Simulation summary

When CoNi₂Ga [#123] (uniaxial ε_[001] = -3%, ε_⊥ = 0) is calculated with DFT-r2SCAN, the density of states within about 0.2 eV of the Fermi level is 0.581 states/eV per atom, the mean Fermi velocity is 2.915 10⁵ m/s, the spin polarisation near the Fermi level is -64.18 %, the largest spin moment on one atom is 1.771 μB, the energy relative to the unstrained cell is 8.909 meV/atom and the uniaxial stress, positive in tension is -8.573 GPa.

When ScGaAl₂N₄ [#156] (under uniaxial strain of -1.5% in the [0001] direction) is calculated with SCAN, the calculated band gap is 3.36 eV.

We ran DFT-r2SCAN on Li2Ca2Br5Cl [P1] and found that its density is 3.215 g/cm³, its mean distance to the nearest neighbour is 2.640 Å, its lattice constant a is 6.979 Å, its lattice constant b is 7.019 Å, its lattice constant c is 7.517 Å and its mean distance from Cl to its 4 nearest neighbours is 2.743 Å.

We ran PET-MAD-S 1.6 (machine-learned potential) on CsCaTlF₄ [#107] and found that its volume is 20.4 Å³ per atom.

When In2Al3As3P2 [Imm2] is calculated with DFT-PBEsol, the volume is 23.8 Å³ per atom.

We ran DFT-r2SCAN on post-perovskite magnesium metagermanate [#63] and found that its lowest optical phonon at the zone centre (negative if imaginary) is 128.0 cm⁻¹, its mean electronic relative permittivity is 3.648 and its long-wavelength refractive index (mean over directions) is 1.910. Measurements on MgGeO3 (phase not stated) find a refractive index of 1.741 (at 589 nm, least principal value).

We ran SevenNet-0 (machine-learned potential) on Ba₂Mg₃Al [#166] and found that its volume is 31.1 Å³ per atom. As measured, Ba2Mg3Al (P63/mmc) has a volume of 29.41 Å³/atom (293 K, diffraction).

We ran DFT-PBEsol on CuAgZnGeS₄ [#82] and found that its formation energy is -0.43 eV per atom.